First-principles data

DFT-r2SCAN run on H2 Pd5 Sc1 (Cmmm) finished: volume = 12.2 Å³ per atom
DFT-r2SCAN run on ScTi2B6 (P6/mmm) finished: volume = 9.0 Å³ per atom
r2SCAN+rVV10 run on Al1 F6 K1 Li2 (Imm2) finished: volume = 12.3 Å³ per atom
DFT-r2SCAN run on Al2 Cd1 O4 (I-4) finished: volume = 13.3 Å³ per atom
DFT-r2SCAN run on ThMgGa (P-62m) finished: volume = 24.1 Å³ per atom
DFT-r2SCAN run on PtCu (P-6m2) finished: volume = 13.7 Å³ per atom
HSE06+D3 run on Bi2Te3 (R3m) finished: volume = 32.8 Å³ per atom [experiment: Bi2Te3 (R-3m): volume = 33.95 Å³/atom (diffraction)]
r2SCAN+rVV10 run on Mg1 O4 W1 (P21212) finished: volume = 10.8 Å³ per atom [experiment: Mg1 O4 W1 (P2/c): volume = 10.98 Å³/atom (diffraction)]